Compound  Space group  System  Theory  Remark  Result  observed
CdZn3S3Se  R3m  +1% biaxial strain in the (0001) plane  GGA-PBEsol  -  lattice constant a 7.934 Å; lattice constant c 9.502 Å; density 4.652 g/cm³; mean distance to the nearest neighbour 2.384 Å; shortest distance from Cd to its first shell of neighbours 2.515 Å; longest distance from Cd to its first shell of neighbours 2.578 Å  -
NaLi$_2$FeO$_3$  P4$_2$/mnm  -  r²SCAN  -  magnetic moment 0.00 μB/atom  -
MnRh$_2$NiAl$_4$  Cmmm  -  RPBE  -  magnetic moment 0.13 μB/atom  -
Ag$_2$InGaS$_4$  I-4  under +5.4% shear between [001] and [100]  HSE06@PBE  -  calculated smallest direct gap 1.628 eV  -
cubic double perovskite ScPb$_2$TaO$_6$  -  -  MACE-MPA-0 (machine-learned potential)  -  volume 13.9 Å³/atom  -
ZrPtSi  Pnma  +1.5% equibiaxial strain in (001)  PBE0+D3(BJ)-ATM  -  calculated band gap 0.00 eV  -
wurtzite indium(III) phosphide  -  -  GGA-PBEsol  -  electron effective mass 0.05 m_e  InP (P63mc): electron mass 0.078 m_e (nanostructure, along c, magneto-photoluminescence up to 29 T)
La$_2$CH$_2$  I-4m2  at p = 2 GPa  HSE  -  calculated band gap 0.00 eV  -
NdCo4Ga  P6/mmm  -  GGA-PBE  -  formation energy -0.19 eV/atom  -
Ga$_3$Al$_2$As$_4$Sb  R3m  -  GGA-PBE  -  bulk modulus 59 GPa  -
Ge (germanium)  -  -  SevenNet-l3i5 (machine-learned potential)  -  shear modulus (Hill average) 26.85 GPa; Young's modulus (Hill average) 70.11 GPa; elastic constant C11 92.50 GPa; elastic constant C12 43.93 GPa; elastic constant C44 28.71 GPa; Poisson's ratio (Hill average) 0.306  shear modulus 55.3 GPa, Young's modulus 132 GPa, C11 128.5 GPa (single crystal, 298 K, adiabatic), C12 48 GPa (cubic, single crystal, 298 K), C44 66.66 GPa (single crystal, 298 K), Poisson's ratio 0.26 (296 K)
Co$_4$Ga$_2$O$_7$  P6$_3$/mmc  -  PBE+U  -  calculated gap between filled and empty bands at the mesh's k-points, which can be wider than the band gap (0 if under 0.1 eV) 0.68 eV  -
Pb2TiMoO6  Fm-3m  -  DFT-LDA  doubtful  magnetic moment 0.00 μB/atom  -
ilmenite LN  -  -  GW (G0W0@PBEsol)  -  calculated smallest direct gap 5.788 eV  LiNbO3 (R3c): smallest direct gap 3.8 eV (single crystal, optical absorption)
TiPtSe$_2$Te$_2$  P-3m1  at p = 1 GPa  rev-vdW-DF2  -  change in volume -2.121 %  -
Zr2Co2PSb  R3m  at 4.5 GPa  GW (G0W0@PBE)  -  calculated smallest direct gap 1.387 eV  -